Calculated properties

## LiSr2Si3 (space group Fmmm)
DFT (PBE) results
net magnetic moment: 0.00 μB/atom

## vacancy-ordered double perovskite cesium hexachlorogermanate
DFT (PBE) results
net magnetic moment: 0.00 μB/atom

## PbCo(SeO3)2 (space group P21)
r2SCAN+U results
net magnetic moment: 0.00 μB/atom

## ordered Na2.5Li1.5FeO5 (space group P-1)
r2SCAN+U results
net magnetic moment: 0.00 μB/atom

## YBi3Fe4O12 (space group Pm)
r2SCAN+U results
net magnetic moment: 0.00 μB/atom

## M'-type ytterbium tantalate
r2SCAN meta-GGA results
remark: the magnetic order is undecided
net magnetic moment: 0.17 μB/atom
measured: saturation moment per atom 0.249 μB (M' monoclinic, powder, isothermal magnetization up to 14 T)

## KF (space group Fm-3m)
r2SCAN+U+rVV10 results
net magnetic moment: 0.00 μB/atom

## PbClF (lead chlorofluoride) (space group Fddd)
HSE06 hybrid DFT results
net magnetic moment: 0.00 μB/atom

## LaOsIrSi2 (space group I-4m2)
DFT (PBE) results
net magnetic moment: 0.00 μB/atom

## FeP (space group P42/mmc)
DFT (PBE) results
net magnetic moment: 0.00 μB/atom

## Rb2HgGeTe4 (space group I-42m)
r2SCAN+rVV10 results
net magnetic moment: 0.00 μB/atom

## Li5AlO4 (pentalithium aluminate) (space group P-4m2)
DFT (PBEsol) results
net magnetic moment: 0.00 μB/atom

## Ba2SmMoO6 (space group Fm-3m)
DFT (PBE) results
remark: 4f moments left out
net magnetic moment: 0.02 μB/atom

## CoNbO4 (space group I41md)
r2SCAN+U results
net magnetic moment: 0.00 μB/atom

## CaFe2Ge2 (space group C2/m)
DFT (PBE) results
net magnetic moment: 0.00 μB/atom

## cubic PbVO3 (space group Pm-3m)
r2SCAN meta-GGA results
net magnetic moment: 0.20 μB/atom

## ordered K0.5Na0.5MnO2 (space group P21/m)
r2SCAN+rVV10 results
net magnetic moment: 0.00 μB/atom

## cubic cesium cadmium chloride (space group Pm-3m)
DFT (PBE) results
net magnetic moment: 0.00 μB/atom

## Cs2Hg3In3 (space group P-6m2)
r2SCAN meta-GGA results
net magnetic moment: 0.00 μB/atom

## Ni3O4 (space group Fd-3m)
r2SCAN meta-GGA results
net magnetic moment: 0.00 μB/atom

## Ta2ReIr (space group Fm-3m)
r2SCAN meta-GGA results
net magnetic moment: 0.00 μB/atom

## Rb2CoI4 (space group P21/m)
DFT (PBE) results
net magnetic moment: 0.00 μB/atom

## double perovskite Cs2InSbCl6
HSEsol results
net magnetic moment: 0.00 μB/atom

## α-gallium oxide (space group R-3c)
HSE06 hybrid DFT results
net magnetic moment: 0.00 μB/atom

## TaMoS (space group P4/nmm)
r2SCAN+rVV10 results
net magnetic moment: 0.00 μB/atom

## Na2PbO3 (sodium plumbate) (space group C2/m)
r2SCAN meta-GGA results
net magnetic moment: 0.00 μB/atom

## CuAu7 (space group I4/mmm)
r2SCAN meta-GGA results
net magnetic moment: 0.00 μB/atom

## SiAsH (space group P3m1)
r2SCAN+rVV10 results
net magnetic moment: 0.00 μB/atom

## MnSe (space group P4/nmm)
HSE06 hybrid DFT results
net magnetic moment: 0.00 μB/atom

## K3ErO3 (space group C2/m)
r2SCAN meta-GGA results
remark: 4f moments left out
net magnetic moment: 0.00 μB/atom

## ScAuGe (space group P-6m2)
r2SCAN meta-GGA results
net magnetic moment: 0.00 μB/atom

## KCuCl3 (potassium copper trichloride) (space group C2/m)
r2SCAN+rVV10 results
net magnetic moment: 0.00 μB/atom